Formula  Symmetry  Case  Method  Remark  Result  measured
ScInAlN3  P3m1  -  DFT-LDA  -  energy of formation -1.4 eV/atom  -
Cd3PBrI2  Pm  +1.5% uniaxial strain along [010]  GGA-PBEsol  -  volume 34 Å³/atom  -
InCu₄La  F4̄3m  -  SevenNet-0 (machine-learned potential)  -  volume 17 Å³/atom  -
ZnTaGe₂  P4/nmm  -  r²SCAN  -  calculated band gap 0.0 eV  -
CuYSn  P63mc  -  PET-OMAD-S (machine-learned potential)  -  volume 21 Å³/atom  -
NbLaCa₂O₆  I4/m  -  GGA-PBEsol  -  mean electronic relative permittivity 4.834; long-wavelength refractive index (mean over directions) 2.199; birefringence (extraordinary less ordinary index) 0.036  -
Al₂In₄NSb₃As₂  Pm  -  r²SCAN  -  highest zone-centre vibration of the computed cell 491.7 cm⁻¹; energy of mixing from In4Al2NSb5 and In4Al2NAs5 in the Pm structure 1.728 meV/atom  -
Lu2SiO5  C2/c  -  GGA-PBEsol  -  energy of formation -3.2 eV/atom  -
ScZrRuRh  F-43m  -  r2SCAN+rVV10  -  volume 17 Å³/atom  -
Al₂CO  R3̄m  -  PET-OMat-S (machine-learned potential)  -  volume 10 Å³/atom  -
ordered CdGe₀.₅Si₀.₅N₂  I4̄  in the Zn₂GeSiN₄ lattice  GW (G0W0@r2SCAN)  -  calculated band gap 3.4 eV  -
WZnO₄  P2/c  -  DFT-LDA  -  calculated band gap 2.8 eV  -
Ge₂As₂O  Cmc2₁  -  r2SCAN+D3(BJ)  -  volume 21 Å³/atom  -
Cu₂Au₃Zr₃  P6̄2m  -  PET-OMAD-S (machine-learned potential)  -  shear modulus (Hill average) 57.81 GPa; Young's modulus (Hill average) 152.0 GPa; elastic constant C11 234.4 GPa; elastic constant C12 82.82 GPa; elastic constant C13 115.5 GPa; elastic constant C33 149.8 GPa  -
Pt₂SnHfSe₈  P2/m  -  rVV10  doubtful: the gap is so narrow that the bands may be crossed or inverted  calculated smallest direct gap 0.382 eV  -
MoTi₅  P4/mmm  -  r2SCAN-L  -  density of states within about 0.2 eV of the Fermi level 1.928 states/eV per atom  -
Al₃Rh₂Ir  Cmmm  -  r²SCAN  -  density 9.989 g/cm³; mean distance to the nearest neighbour 2.577 Å; lattice constant a 4.219 Å; lattice constant b 12.65 Å; lattice constant c 2.984 Å; mean distance from the Rh site to its 8 nearest neighbours 2.582 Å  -
RhBiI₆  C2  -  HSE06+D3(BJ)  -  energy of formation -0.8 eV/atom  -
ordered Mg₀.₂₅Cd₀.₂₅Zn₀.₅S  I4̄2m  -  BLYP  -  energy of formation -1.1 eV/atom  -
Ru₂CaS₄O₂  C2  -  HSE12  -  calculated band gap 0.0 eV  -
GeO2  Pna21  +1% uniaxial strain along [100], other dimensions held  HSE  -  calculated band gap 5.6 eV  unstrained GeO2 (rutile, P42/mnm): band gap 4.68 eV (10 K, optical absorption)
ordered InP₀.₄As₀.₄Sb₀.₂  Imm2  -  GFN1-xTB (tight binding)  -  volume 29 Å³/atom  -
NbRu₂Zr₃N₆  P3m1  -  vdW-DF3-opt1  doubtful: it includes the strain energy of another functional's geometry  energy of formation -1.2 eV/atom  -
ordered ZrSSe₀.₅Te₀.₅  P3m1  +1% equibiaxial strain in (0001)  LDA (VWN)  -  calculated band gap 0.0 eV  -
Ba₂Sb₂Se₅  P2₁/c  -  GGA-PBEsol  -  energy of formation -1.0 eV/atom  -
Al₅Nb₃As  C2  -  r²SCAN  -  mean distance from the Al site to its 10 nearest neighbours 2.819 Å  -
L12 Mn₃Ge  -  -1% equibiaxial strain in (001)  PBEsol+SOC  -  net moment 1.8 μB/atom  unstrained Mn3Ge (D0_22, I4/mmm): saturation moment per atom 0.23 μB (298 K, composition Mn3.4Ge)
Mg₂SrN₂  P3̄m1  -0.75% [11̄00] uniaxial strain  AM05  -  energy relative to the unstrained cell 0.460 meV/atom; uniaxial stress, positive in tension -1.260 GPa  -
ZnAg₃La  Cm  -  GGA-PBEsol  -  energy of formation -0.2 eV/atom  -
RuNaF₆  P312  -  HSE  -  energy of formation -2.2 eV/atom  -
Al₂GaN₃  P3̄m1  at 8 GPa  r²SCAN  -  change in volume -2.790 %  -
W₂Hf₃  R3̄m  -  HSE  -  lowest optical phonon at the zone centre (negative if imaginary) 89.63 cm⁻¹  -